[LDA+SOC] TaVSi4 (P4/mmm), 1 + 1 superlattice: calculated band gap = 0.00 eV
[HSE06 hybrid DFT] CsSbS2 (R3m): calculated band gap = 1.19 eV
[DFT-LDA] TiHfO (P2/m), 1 + 1 superlattice: calculated band gap = 0.00 eV
[r2SCAN meta-GGA] tantalum disulfide, two-dimensional structure, two layers, turned 180°, S over S: calculated band gap = 0.00 eV
[MN12-SX] Y3PSb2 (I4/mmm): calculated band gap = 0.00 eV
[DD-r2SCANH] BiAl2Rb2AsH2 (Pm), 1 + 1 superlattice: calculated band gap = 1.93 eV
[PBEsol+DMFT] Ga2ZnCu4Mn (P4/mmm): calculated band gap = 0.00 eV
[HSE06 hybrid DFT] copper germanium sulfide (Imm2) (remark: doubtful): calculated band gap = 0.69 eV; vs lab value: Cu2GeS3 (Cc): band gap = 1.65 eV (powder, 295 K, quantum-efficiency edge)
[r2SCAN-L] Ga2AsSb (R-3m): calculated band gap = 0.00 eV; vs lab value: GaAs0.5Sb0.5 (alloy, F-43m): band gap = 0.81 eV
[HSE06 hybrid DFT] ordered Ba0.5Ca0.5Mg2Sb2 (Cmme), 2 + 2 superlattice: calculated band gap = 0.64 eV
[HSE06 hybrid DFT] MgCdTe2 (P4/mmm): calculated band gap = 0.00 eV
[DD-r2SCANH] ordered MgGe0.5Si0.5N2 (I-4): calculated band gap = 5.58 eV